{"formula": "AgSeO2F", "sg": "P2_1/m", "xc": "r2SCAN meta-GGA", "ρ [g cm⁻³]": 5.120, "average nearest-neighbour interatomic distance [Å]": 1.881, "unit-cell parameter a [Å]": 4.280, "unit-cell parameter b [Å]": 5.404, "unit cell dimension c [Å]": 6.686, "β angle of the conventional unit cell [degrees]": 94.13}
{"formula": "C22H19NOSe", "sg": "P1", "xc": "r2SCAN+D3(BJ)", "volume per atom [Å^3/atom]": 10.0, "observed": "volume 10.32 Å³/atom (100 K, diffraction)"}
{"formula": "Ni4CoAl5 intermetallic", "sg": "P4/mmm", "xc": "SevenNet-0 (machine-learned potential)", "elastic constant C44 [GPa]": 73.89, "νH": 0.380, "vL (polycrystal) [km/s]": 6.239, "transverse elastic wave velocity in the polycrystal [km/s]": 2.741, "θD from elastic constants [K]": 403.1}
{"formula": "Pb3Te2Br2", "sg": "C2/m", "case": "+1.5% biaxial strain in the (001) plane", "xc": "HSE06 hybrid DFT", "calculated bandgap [eV]": 1.59}
{"formula": "In8Al2P8BiSb", "sg": "Pm", "case": "(010) plane strained biaxially by +1%", "xc": "DFT (PBEsol)", "strain energy per atom [meV atom⁻¹]": 1.864, "mean in-plane stress σ∥ (positive = tensile) [GPa]": 1.158}
{"formula": "PdInF6", "sg": "P-1", "case": "+2.4% uniaxial strain along [100], other dimensions held", "xc": "r2SCAN meta-GGA", "average nearest-neighbour interatomic distance [Å]": 1.997, "shortest Pd–neighbor distance in the first coordination shell [Å]": 1.965, "maximum first-shell bond length around palladium [Å]": 2.141}
{"formula": "Ni3AgIn5 intermetallic", "sg": "I-4m2", "case": "using the Au3AgIn5 cell parameters", "xc": "DFT (PBEsol)", "average DOS within approximately ±0.2 eV of the Fermi level [states/eV per atom]": 0.608}
{"formula": "Pd4In3 intermetallic", "sg": "R-3", "xc": "PET-OMAD-S (machine-learned potential)", "volume per atom [Å^3/atom]": 16.8}
{"formula": "Ru2PtMn intermetallic", "sg": "Pmmm", "xc": "DFT (PBEsol)", "total magnetic moment per atom [μ_B/atom]": 0.00}
{"formula": "Cu2MoO4 (copper molybdenum oxide)", "sg": "C2/c", "xc": "r2SCAN meta-GGA", "hole eff. mass (directional harmonic avg.) [m_0]": 1.812}
{"formula": "MoInOF2", "sg": "P4/mmm", "xc": "SevenNet-l3i5 (machine-learned potential)", "elastic constant C44 [GPa]": 21.10, "νH": 0.412, "vL (polycrystal) [km/s]": 5.160, "transverse elastic wave velocity in the polycrystal [km/s]": 1.999, "θD from elastic constants [K]": 265.9}
{"formula": "Y2Au2In intermetallic", "sg": "P4/mbm", "xc": "DFT (PBEsol)", "average DOS within approximately ±0.2 eV of the Fermi level [states/eV per atom]": 0.665}